First-principles data

According to GGA-PBEsol, Al3InSc2N6 (Cm) has an atomic volume of 10.1 Å³/atom.
At the LDA level, VHfO4 (I-4m2) (I-4m2 before relaxation) shows an atomic volume of 11.9 Å³/atom.
At the r²SCAN level, Mg2SSe (R3m) shows an atomic volume of 24.3 Å³/atom.
According to PET-MAD-S 1.6 (machine-learned potential), InIrP (F-43m) has an atomic volume of 18.5 Å³/atom.
According to PET-MAD-S 1.6 (machine-learned potential), ScSbGe2Te2 (P4mm) ((001) plane strained biaxially by -1%) has an atomic volume of 23.9 Å³/atom.
At the GGA-PBEsol level, Na6CSe (R-3m) shows an atomic volume of 26.8 Å³/atom.
According to LDA, HgCdSn3Se5 (Cm) has an atomic volume of 24.2 Å³/atom.
According to GGA-PBE, CuNiRh (Fmm2) has an atomic volume of 12.7 Å³/atom.
When NaBiO2 (C2/c) is measured, the volume is 15.60 Å³/atom (diffraction). According to GGA-PBE, NaBiO2 (P63/mmc) has an atomic volume of 19.5 Å³/atom.
At the MACE-MPA-0 (machine-learned potential) level, NiPdPtFe (Pmm2) shows an atomic volume of 13.8 Å³/atom.
In experiments on YTaO4 (P2/c), the volume is 12.21 Å³/atom (diffraction). According to PET-OMAD-S (machine-learned potential), YTaO4 (yttrium orthotantalate) (P-4m2) has an atomic volume of 11.2 Å³/atom.
According to GGA-PBEsol, K2WCl6 (dipotassium hexachlorotungstate) (Fm-3m) has an atomic volume of 25.3 Å³/atom.